DFT results

| Crystal | Symmetry | Case | Method | Cell volume per atom [Å³ per atom] | measured |
|---|---|---|---|---|---|
| rhombohedral P4SbY5 | R-3m, #166 | biaxially strained by -1.5% in the (10-10) plane | r²SCAN | 24 | - |
| wilkmanite (trinickel tetraselenide) | - | - | PET-MAD-S 1.6 (machine-learned potential) | 17 | volume 16.79 Å³/atom (diffraction) |
| trigonal LiRhSe2 | P-3m1, #164 | at p = 4 GPa | vdW-DF-cx | 17 | - |
| cubic Ba2O6ScV | Fm-3m, #225 | - | PBE+U | 13 | - |
| rhombohedral ClHHfS | R3m, #160 | - | rev-vdW-DF2 | 16 | - |
| monoclinic MgS3Sn | C2/c, #15 | - | r²SCAN | 23 | - |
| tetragonal Nb8V | I4/mmm, #139 | - | PET-MAD-S 1.6 (machine-learned potential) | 18 | - |
| CsCrSO6 | P312 | - | PET-OMat-S (machine-learned potential) | 15 | - |
| monoclinic AsS2 | C2/m, #12 | ε_[010] = -1%, uniaxial | optPBE-vdW | 24 | - |
| tetragonal HgO6Ta2 | P42/mnm, #136 | - | TM | 13 | - |
| bcc tin | Im-3m, #229 | - | GGA-PBEsol | 26 | Sn (I41/amd): volume 27.05 Å³/atom (diffraction) |
| InAl3AsSb3 | Amm2 | - | GGA-PBEsol | 29 | - |
| rhombohedral BaSrZn2 | R3m, #160 | - | GGA-PBEsol | 35 | - |
| orthorhombic CoK2Te2 | Ibam, #72 | magnetic ordering: ferromagnetic | GGA-PBEsol | 33 | - |
| orthorhombic Co2NiRu3TiW | I212121, #24 | at p = 8 GPa | GGA-PBEsol | 12 | - |
| monoclinic C2TaTi5 | Pm, #6 | - | PET-OMat-S (machine-learned potential) | 15 | - |
| Li2CaAg2P2 | R-3m | -2.4% biaxial strain in the (10-10) plane | GGA-PBEsol | 16 | - |
| rhombohedral As2BaO11Ta2 | R-3m, #166 | - | GGA-PBEsol | 16 | - |
| cubic Fe2MnPd | Fm-3m, #225 | at p = 20 GPa | MS-PBEl | 12 | - |
| triclinic C18H12N4 | P-1, #2 | at p = 0.5 GPa | rVV10 | 10 | C18H12N4 (P-1) at ambient pressure: volume 11.19 Å³/atom (295 K, diffraction) |
| ZrAu3 | Pmmn | -3% biaxial strain in the (010) plane | HSE | 18 | - |
| hexagonal CuGaHf | P-62m, #189 | - | AM05 | 15 | - |
| tetragonal BaCu2O2 | I41/amd, #141 | - | GGA-PBEsol | 16 | volume 16.48 Å³/atom (diffraction) |
| Ti2CdI4 | C2/m | - | SOGGA | 31 | - |